Simulation summary

Task: estimate the HSE06@PBE result for trigonal ordered ZnSe0.5Te0.5 in P3m1.
Answer: calculated smallest direct gap 1.224 eV
In experiments on ZnSe0.5Te0.5 (alloy, F-43m), the band gap is 2.12 eV.

Task: estimate the HSE06@PBE result for orthorhombic K2GeAs2 in Ibam (+1% isotropic strain within the (001) plane).
Answer: calculated smallest direct gap 1.614 eV

Q: What does HSE06@PBE give for tetragonal Al4As3PO16 in I-4 (uniaxially strained by -3% along [001])?
A: The calculated smallest direct gap is 6.344 eV.

Task: estimate the RPBE+D3 result for Bi2SbTe3 in P3m1 (-2% biaxial strain in the (0001) plane) (remark: doubtful: the gap is so narrow that the bands may be crossed or inverted).
Answer: calculated smallest direct gap 0.112 eV

Q: What does DFT-r2SCAN give for a two-dimensional structure of CdSn3O4?
A: The calculated smallest direct gap is 1.879 eV.

Task: estimate the HSE06@PBE result for tetragonal ordered Ga0.5Al0.5Sb in P-4m2 (-3% isotropic strain within the (001) plane).
Answer: calculated smallest direct gap 1.094 eV

Q: What does DFT-PBE give for a sheet of In2PBr (+2.4% biaxial strain in its plane)?
A: The calculated smallest direct gap is 0.845 eV.

Task: estimate the DFT-HSE06 result for HgCdSe2 in P3m1 (at 2 GPa).
Answer: calculated smallest direct gap 0.272 eV

Task: estimate the r2SCAN+D4 result for CaI2 in Pnnm.
Answer: calculated smallest direct gap 3.939 eV

Task: estimate the MS2 result for orthorhombic Pb2TiSnO6 in Amm2.
Answer: calculated smallest direct gap 2.154 eV

Q: What does HSEsol give for monoclinic Y3Sc2In3N8 in Pm?
A: The calculated smallest direct gap is 2.308 eV.

Task: estimate the DFT-PBE result for a two-dimensional structure of WSe2 (strained +2% along both in-plane axes).
Answer: calculated smallest direct gap 1.329 eV

Q: What does r2SCAN+D3(BJ) give for rhombohedral AsI3 in R-3 (uniaxially strained by -1.6% along [1-100])?
A: The calculated smallest direct gap is 2.421 eV.

Q: What does HSEsol give for ilmenite-type CdTiO3?
A: The calculated smallest direct gap is 4.720 eV.
In the lab, CdTiO3 (R-3) shows a band gap of 4.03 eV (film, 174.85 nm, UV-Vis transmission).

Task: estimate the DFT-PBEsol result for CuPt-ordered Ga0.5Al0.5As (uniaxially strained by -3% along [0001]).
Answer: calculated smallest direct gap 0.563 eV

Q: What does DFT-r2SCAN give for Zn2SnSiO6 in R3?
A: The calculated smallest direct gap is 2.831 eV.